Crystal & Symmetry & System & measured & Theory & Remark & Result \\
\hline
iron tantalum telluride (FeTa$_2$Te$_6$) & No. 12 & without spin polarization & - & r2SCAN+rVV10 & - & formation enthalpy -0.21 eV/atom \\
Mo$_4$Fe$_4$GeSi$_3$ & No. 31 & - & - & r²SCAN & - & maximum local magnetic moment 2.52 Bohr magnetons; μ_0M_s 0.00 T; absolute spin polarisation at the Fermi level 0.00 %; energetic preference for ferromagnetism over the lowest-lying alternative ordering -23 meV per magnetic atom \\
CaMoO3 & Pbcm & - & - & vdW-DF3-opt2 & - & magnetic moment per atom 0.00 μB per atom \\
Rb$_7$Li$_5$Cd$_3$Mn$_2$Fe$_2$Se$_{14}$ & No. 5 & - & - & r2SCAN+rVV10 & - & K$_0$ 27 GPa \\
Ti2NbAl2 & Pmn21 & - & - & r²SCAN & - & atomic volume 16.5 Å³/atom \\
TiSi$_2$O$_5$ & No. 71 & - & - & r2SCAN+U & - & D$_{calc}$ 2.80 g cm⁻³; E$_{hull}$ (compound itself excluded from the hull) 180 meV/atom \\
Co$_4$Rh$_4$IrBe$_3$ intermetallic & No. 123 & - & - & r²SCAN & - & magnetic moment per atom 0.00 μB per atom \\
actinium manganese nitride (AcMnN$_2$) & No. 122 & - & - & r²SCAN & - & modulus of elasticity in shear 40 GPa; modulus of elasticity 109 GPa \\
rhodium zirconium telluride (RhZrTe$_4$) & No. 13 & - & - & r2SCAN+rVV10 & - & D$_{calc}$ 7.06 g cm⁻³; E$_{hull}$ (compound itself excluded from the hull) 87 meV/atom; energy of cohesion 4.32 eV/atom; density of states at the Fermi level 0.41 per eV per atom \\
chromium iridium oxide (Cr$_2$IrO$_6$) & No. 136 & - & - & r²SCAN & - & maximum local magnetic moment 1.92 Bohr magnetons; μ_0M_s 0.39 T; absolute spin polarisation at the Fermi level 99 %; energetic preference for ferromagnetism over the lowest-lying alternative ordering 53 meV per magnetic atom \\
Ti2VRu6SnGe2 & I4/mmm & double counting: fixed, bands: r2scan, kelvin: 600 & - & r2SCAN+DMFT at 600 K with a fixed double counting & - & magnetic-ion character at the poorer band edge in DMFT, set to 0 if gapless or if a wide band determines the gap 0.00 % \\
akimotoite (MgSiO3) & R-3 & - & shear modulus = 132 GPa (ilmenite structure, 298 K, isotropic average); MgSiO3 (phase not stated): Young's modulus = 90 GPa (ceramic) & r²SCAN & - & modulus of elasticity in shear 134 GPa; modulus of elasticity 332 GPa \\
molybdenum oxide (MoO) & No. 2 & - & - & r²SCAN & - & D$_{calc}$ 7.91 g cm⁻³; E$_{hull}$ (compound itself excluded from the hull) 72 meV/atom; energy of cohesion 5.75 eV/atom \\
SrNiF6 & R-3 & - & - & HSE & - & magnetic moment per atom 0.00 μB per atom \\
indium tin antimonide (InSn$_2$Sb) & No. 51 & - & - & r2SCAN+rVV10 & - & D$_{calc}$ 5.58 g cm⁻³; E$_{hull}$ (compound itself excluded from the hull) 92 meV/atom; energy of cohesion 3.10 eV/atom; density of states at the Fermi level 0.16 per eV per atom \\
C$_3$Sb$_5$As & No. 2 & - & - & r2SCAN+rVV10 & - & D$_{calc}$ 5.78 g cm⁻³; E$_{hull}$ (compound itself excluded from the hull) 19 meV/atom; energy of cohesion 4.45 eV/atom; density of states at the Fermi level 0.06 per eV per atom \\
lanthanum zinc phosphide (La$_2$Zn$_3$P$_4$) & No. 164 & - & - & r2SCAN+rVV10 & - & atomic volume 21.8 Å³/atom \\
titanium ruthenium iridium oxide (TiRuIrO$_6$) & No. 102 & - & - & r2SCAN+U & - & K$_0$ 265 GPa \\
Tb6CrBiTe & P-6, hexagonal & - & - & r²SCAN & 4f moments left out & magnetic moment per atom 0.12 μB per atom \\
zirconium silver silicide (ZrAg$_3$Si) & No. 83 & - & - & r²SCAN & - & atomic volume 18.5 Å³/atom \\
CaHgSn intermetallic & No. 62 & (100)-oriented surface & - & r2SCAN+rVV10 & - & surface energy σ 0.75 J/m^2 \\
Ta2Te5 & Pnma & - & - & r2SCAN+rVV10 & - & magnetic moment per atom 0.00 μB per atom \\
dysprosium molybdenum oxide (Dy$_2$MoO$_5$) & No. 12 & - & - & HSE & 4f levels left out & theoretical smallest valence-to-conduction band separation at the same k-point 1.26 eV \\
barium iodide (BaI$_2$) & No. 164 & - & BaI2 (Pnma): volume = 42.18 Å³/atom (diffraction) & r²SCAN & - & atomic volume 54.8 Å³/atom \\
FePO$_4$ & No. 5 & - & FePO4 (α, trigonal, P3121): density = 3.02 g/cm³ & r2SCAN+U & - & D$_{calc}$ 2.55 g cm⁻³; E$_{hull}$ (compound itself excluded from the hull) 322 meV/atom \\
ZnGeSb$_2$ & No. 14 & (001)-oriented surface & - & r2SCAN+rVV10 & - & surface energy σ 0.45 J/m^2 \\
Fe$_4$Co$_3$Ni intermetallic & No. 123 & (201)-oriented surface & - & r²SCAN & - & vacuum work function 4.87 eV \\
SbSe$_2$ & No. 164 & without spin polarization & - & r2SCAN+rVV10 & - & D$_{calc}$ 5.83 g cm⁻³; energy of cohesion 2.92 eV/atom; density of states at the Fermi level 0.523 per eV per atom \\
K$_2$Ba$_2$SCl$_4$ & No. 6 & - & - & r²SCAN & - & atomic volume 32.1 Å³/atom \\
BeAlO(PO4) & Pnma & - & - & HSE & - & magnetic moment per atom 0.00 μB per atom \\
YSc$_2$Fe$_4$Ni$_2$Si$_6$ & No. 139 & - & - & r²SCAN & - & D$_{calc}$ 5.23 g cm⁻³; E$_{hull}$ (compound itself excluded from the hull) 35 meV/atom; energy of cohesion 5.18 eV/atom; density of states at the Fermi level 0.39 per eV per atom \\
Ag$_2$BiGeO$_5$ & No. 9 & - & - & r2SCAN+rVV10 & - & atomic volume 14.5 Å³/atom \\